Simulation summary

cubic Au₃V (space group Pm-3m) was studied in r2SCAN+SOC, where its net moment equals 0.89 μB per atom.
Within PET-OMat-S (machine-learned potential), tetragonal Al₇CaMgSr (space group P-4m2) (at a pressure of 6 GPa) is found to have a volume of 20.4 Å³ per atom.
monoclinic Co₂CrCuO₄ (space group C2/m) was studied in DFT (PBEsol), where its shortest distance from Cu to its first shell of neighbours equals 1.870 Å and its longest distance from Cu to its first shell of neighbours equals 1.870 Å.
As measured, Co2MnSn (Fm-3m) has a saturation moment per atom of 1.258 μB (5 K, SQUID magnetometry). cubic Co₂MnSn (space group Fm-3m) was studied in OFR2, where its net moment equals 1.26 μB per atom.
Within HSE06 hybrid DFT, orthorhombic GaAsO₄ (gallium arsenate) (space group C222₁) is found to have a theoretical smallest direct gap of 5.430 eV.
Ag5BiO5 (space group C2/m) was studied in BLYP, where its theoretical band gap equals 0.00 eV.
Within HSE06 hybrid DFT, orthorhombic AgCdS₄TlZn (space group Aem2) is found to have a theoretical band gap of 1.42 eV.
Within HSE06 hybrid DFT, rhombohedral LiH₃N₃C₃S₃Cl (space group R3m) is found to have a volume of 17.2 Å³ per atom.
X2-YSO (under biaxial strain of -1% in the (001) plane) was studied in DFT (PBEsol), where its mean electron mass equals 0.55 electron masses.
1T-platinum diselenide (space group P-3m1) (under biaxial strain of +0.75% in the (0001) plane) was studied in DFT-LDA (remark: without LO-TO splitting), where its top optical phonon equals 219 cm⁻¹.
cubic IrMn₇ (space group Fm-3m) was studied in MVS (remark: doubtful: the cells may be in different spin or electronic states, so their differences needn't come from the stated change), where its density of states within about 0.2 eV of the Fermi level equals 1.304 states/eV per atom, its spin polarisation near the Fermi level equals 9.72 % and its largest spin moment on one atom equals 1.995 μB.
monoclinic Hf₂O₇V₂ (space group C2/m) was studied in DFT (PBEsol), where its largest spin moment on one atom equals 1.844 μB.
half-Heusler TiPtGe (space group F-43m) (+2.4% shear strain between [001] and [110]) was studied in DD-r2SCANH, where its theoretical smallest direct gap equals 2.269 eV.
Nb3Ru (space group Pm-3n) (+0.5% uniaxial strain along [111]) was studied in r2SCAN+rVV10, where its volume equals 16.9 Å³ per atom.
Within r2SCAN meta-GGA, tetragonal Si₃Sn₅ (space group P-4m2) (under +2.25% shear between [110] and [001]) is found to have a density of states within about 0.2 eV of the Fermi level of 0.080 states/eV per atom, an energy relative to the unstrained cell of 1.809 meV/atom and a shear stress of 0.887 GPa.
When AgAlS2 (I-42d) is measured, the band gap is 3.13 eV (single crystal, room-temperature gap). rhombohedral AgAlS₂ (silver aluminium sulfide) (space group R-3m) was studied in DD-r2SCANH+SOC, where its theoretical band gap equals 3.06 eV.
triclinic C₄H₂₄Cl₂N₈NiO₈Te₄ (space group P-1) was studied in revPBE0, where its net moment equals 0.04 μB per atom.
Within PET-OMat-S (machine-learned potential), orthorhombic IrMoRhTa (space group Pmmm) (same cell size and shape as WMoIrRh) is found to have a bulk modulus of 309 GPa.
Within r2SCAN meta-GGA, trigonal Ge₃Pb₃S₂Se₄ (space group P-3m1) is found to have a volume of 24.8 Å³ per atom.
Within PET-OMAD-S (machine-learned potential), monoclinic SeSn₃Te₂ (space group C2/c) (under biaxial strain of -1.6% in the (001) plane) is found to have a volume of 29.1 Å³ per atom.
tetragonal InBi (indium bismuthide) (space group P4/nmm) (under biaxial strain of +3% in the (100) plane) was studied in r2SCAN meta-GGA, where its lowest optical phonon at the zone centre (negative if imaginary) equals 36.27 cm⁻¹.
Within HSE06 hybrid DFT, Al4SnSb2Se (space group I-42m) is found to have a mean electron mass of 0.19 electron masses.
Within r2SCAN+D3(BJ), monoclinic C₅H₈NO₃PS (space group P2₁/c) (remark: without LO-TO splitting) is found to have a top optical phonon of 3219 cm⁻¹.
Within DFT-LDA, tetragonal Al₂InZr (space group P4/mmm) (remark: doubtful) is found to have a mean Fermi velocity of 6.252 10⁵ m/s.
monoclinic Fe₂PdPtTe₈ (space group C2/m) (under biaxial strain of -1% in the (001) plane) was studied in DFT (PBEsol), where its lattice constant a equals 10.49 Å, its lattice constant b equals 7.652 Å, its lattice constant c equals 8.539 Å, its density equals 8.650 g/cm³, its longest distance from Te to its first shell of neighbours equals 2.738 Å and its strain normal to the (001) plane equals 0.857 %.
Within BEEF-vdW, hexagonal CuIn₂Ni (space group P-6m2) (remark: doubtful) is found to have a mean Fermi velocity of 5.661 10⁵ m/s.
Within HISS, tetragonal AgK₅O₂Te (space group P4/mmm) is found to have a bulk modulus of 25 GPa.
Within mBJ, orthorhombic Ag₂CdCs₂MgS₄ (space group C222) is found to have a mean electron mass of 0.52 electron masses.
monoclinic Cs₂Pt₄S₅Se (space group Cm) was studied in evGW0@r2SCAN, where its theoretical band gap equals 2.26 eV.
Within DFT (PBEsol), GdPt3Ge (space group P4mm) is found to have a net moment of 1.40 μB per atom.
Fe2Pd3Ni3 (space group Pmmm) (-2% biaxial strain in the (001) plane) was studied in MACE-MPA-0 (machine-learned potential), where its energy relative to the unstrained cell equals 7.890 meV/atom and its mean in-plane stress, positive in tension equals -5.112 GPa.
monoclinic H₆Li₃Ni (space group C2/m) was studied in vdW-DF2 (remark: doubtful: it includes the strain energy of another functional's geometry), where its energy of formation equals -0.31 eV per atom.